Calculated properties

Compound & Space group & System & lab value & Functional & Remark & Result \\
\hline
orthorhombic strontium tin oxide & Pnma & Y-for-Sr substitution (YSr), substituted fraction x = 1/8 & SrSnO3 (Pnma): optical gap 3.88 eV (298 K, direct allowed transition, undoped, UV-visible absorption) & r²SCAN & - & computed maximum bandgap in the neighbourhood of the Fermi energy 2.550 eV; computed HOMO-LUMO energy gap ΔE_HL 0.000 eV \\
KNaTl2O2 & Cm & (010) surface, 5.3 Å film & - & SOGGA & - & EA 2.40 eV \\
ScInTe3 (scandium indium telluride) & Cc & Lu-for-Sc substitution (LuSc), substituted fraction x = 1/6 & - & MS-PBEl & - & computed maximum bandgap in the neighbourhood of the Fermi energy 0.688 eV; computed HOMO-LUMO energy gap ΔE_HL 0.688 eV \\
Ta2W4CN5 & P3m1 & neutral C vacancy, 48-atom cell, from the pure elements & - & r²SCAN & - & E_form 1.61 eV \\
LaSbO4 & C2/c & - & - & SevenNet-0 (machine-learned potential) & - & lowest zone-center optical phonon frequency (negative if imaginary) 90.21 cm⁻¹ \\
intermetallic LaPt4Ga6 & P-6m2 & Pd-for-Pt substitution (PdPt) (8-fold site), substituted fraction x = 1/12 & - & HSE06 & - & near-Fermi-level density of states (DOS, window half-width ≈ 0.4 eV) 0.304 states/eV per atom \\
La4Y4Sc & I4/mmm & (100) surface, 10.6 Å film & - & PBEsol+SOC & - & surface energy σ 1.08 J m⁻² \\
Na3GaI4 (sodium gallium iodide) & I4/mmm & neutral Na on the Ga site (NaGa), pure-element reservoirs, 32-atom supercell & - & PET-OMat-S (machine-learned potential) & - & E_form -1.84 eV \\
L12 SnPt3 & Pm-3m & - & formation enthalpy -200 kJ/mol (give or take 0.022, at 298 K, by direct calorimetry) & PBEsol & - & enthalpy of formation -0.40 eV atom⁻¹ \\
ordered In0.25Ga0.75Sb & P3m1 & Cd-for-In substitution (CdIn), substituted fraction x = 1/4 & - & r²SCAN & - & a-axis length 4.373 angstrom; length of lattice vector c 14.60 angstrom; average distance from the dopant site to its 4 nearest neighbors 2.760 angstrom; per-atom volume change ΔV/V_0 -1.055 % \\
intermetallic Pd2Cu & I4/mmm & (101) slab, 13.2 Å thick layer & - & HSE06 & doubtful: it includes the strain energy of another functional's geometry & surface energy σ 1.58 J m⁻² \\
intermetallic Zn25Cd2 & P1 & intermediate defect pair & - & PBEsol & - & near-Fermi-level density of states (DOS, window half-width ≈ 0.4 eV) 0.209 states/eV per atom \\